Calculated properties

According to r²SCAN, Cd$_4$Cr$_2$Rh$_3$Ru$_3$ (space group Pmmm, #47) (remark: doubtful) has a net spin moment of 0.4 Bohr magnetons per atom.
At the HSE06 level, C$_2$CaCoCr (space group I$\bar{4}$m2, #119) (spins parallel) (remark: doubtful) shows a net spin moment of 0.2 Bohr magnetons per atom.
At the SCAN level, BMn$_6$Si$_2$ (space group P$\bar{6}$2m, #189) (spins alternating (0001) planes) shows a net spin moment of 0.8 Bohr magnetons per atom.
According to LDA, Fe$_4$GaOs$_2$Sn (space group Amm2, #38) (+2.4% biaxial strain in the (010) plane) has a net spin moment of 1.2 Bohr magnetons per atom.
According to r²SCAN, CoO$_6$PbRu (space group P312, #149) (-1.5% uniaxial strain along [0001]) has a net spin moment of 0.1 Bohr magnetons per atom.
In experiments on CrNaSe2 (R-3m) at ambient pressure, the saturation moment per atom is 0.75 μB (single crystal, in a saturating field, 2 K, SQUID magnetometry). At the optPBE-vdW level, CrNaSe$_2$ (space group P$\bar{3}$m1, #164) (at 3 GPa) shows a net spin moment of 0.8 Bohr magnetons per atom.
According to r²SCAN, MnO$_8$PbSb$_2$ (space group Cmmm, #65) has a net spin moment of 0.3 Bohr magnetons per atom.
At the PBEsol+SOC level, CoO$_3$Zr (space group R$\bar{3}$, #148) shows a net spin moment of 0.6 Bohr magnetons per atom.
According to vdW-DF-cx, Ba$_2$LaO$_6$Ru (space group P$\bar{1}$, #2) has a net spin moment of 0.3 Bohr magnetons per atom.
At the r2SCAN+rVV10 level, CuRuW (space group I4mm, #107) (on the lattice of NbRuCu) shows a net spin moment of 0.2 Bohr magnetons per atom.
According to GGA-PBEsol, Co$_5$NbTi$_4$ (space group P4/mmm, #123) (-2.4% biaxial strain in the (100) plane) (remark: doubtful) has a net spin moment of 0.0 Bohr magnetons per atom.
At the LDA level, cubic O$_3$PbV shows a net spin moment of 0.1 Bohr magnetons per atom.
At the GGA-PBEsol level, Co$_2$V$_3$ (space group P4/mmm, #123) (on the lattice of V3Ru2) shows a net spin moment of 0.7 Bohr magnetons per atom.
According to GGA-PBEsol, Co$_2$La (space group Fd$\bar{3}$m, #227) (spins alternating (001) planes) (remark: doubtful) has a net spin moment of 0.0 Bohr magnetons per atom.
At the N12 level, F$_{10}$Rb$_4$TiV (space group C2/m, #12) shows a net spin moment of 0.2 Bohr magnetons per atom.
According to HSE06, Mn2Ga2AlIn (space group Amm2) has a net spin moment of 1.0 Bohr magnetons per atom.